Simulation summary

Formula, Space group, System, Theory, Remark, Result, experiment
hexagonal ordered GaTe0.5Se0.5, "P-6m2, #187", at 1 GPa, PBE+D3(BJ), without LO-TO splitting, highest optical phonon frequency at Γ 303 cm-1, -
rhombohedral GaLuO3, "R3, #146", on the lattice of GaScO3, optB88-vdW, -, calculated smallest valence-to-conduction band gap at the same k-point 3.348 eV, -
Ga3AlP4, R3m, +2.4% biaxial strain in the (0001) plane, SevenNet-0 (machine-learned potential), -, mean atomic volume 21.5 Å^3/atom, -
omega-phase zirconium, -, -, revTPSS, -, mean atomic volume 22.6 Å^3/atom, Zr (Im-3m): volume 23.72 Å³/atom (diffraction)